Simulation summary

Calculations on Al4GaN3As2 in R3m, #160 with MACE-MPA-0 (machine-learned potential) yield a V/N of 15 Å³/atom.

Calculations on Nb2ZnC in P63/mmc (+2% biaxial strain in the (10-10) plane, other dimensions held) with HSE06 yield a computed band-gap energy of 0.0 eV.

Calculations on EuIn2O4I in P4/mmm with r2SCAN yield a net magnetic moment μ of 0.8 μB/atom.

With PET-OMAD-S (machine-learned potential), we obtain for baddeleyite-type NbNO a V/N of 11 Å³/atom. As measured, NbNO (P21/c) has a volume of 10.65 Å³/atom (diffraction).

With PBEsol, we obtain for Mn5Si in Cmmm, #65 (at 6 GPa) (remark: without LO-TO splitting) a highest-frequency Γ mode without LO–TO splitting of 407 1/cm.

Calculations on Al2La2Se3S in Pm, #6 with HISS yield a harmonic mean of the directional hole effective masses of 0.537 m_e, a G_Hill of 42.15 GPa, an isotropic Young's modulus in the Voigt–Reuss–Hill (VRH) scheme of 101.2 GPa, a highest zone-center phonon frequency of the computed cell of 369.9 1/cm, a polycrystalline Poisson's ratio ν (Hill average) of 0.201 and a longitudinal acoustic velocity (polycrystalline average) of 4.608 km/s.

Calculations on PdSrF6 in Fm-3m, #225 (in the unit cell of CaPdF6) with HSE06 yield a computed smallest valence-to-conduction band gap at the same k-point of 4.773 eV.

Calculations on Zn2MgSeTe2 in Imm2, #44 (in the unit cell of CdZn2SeTe2) with r2SCAN yield a computed smallest valence-to-conduction band gap at the same k-point of 2.047 eV.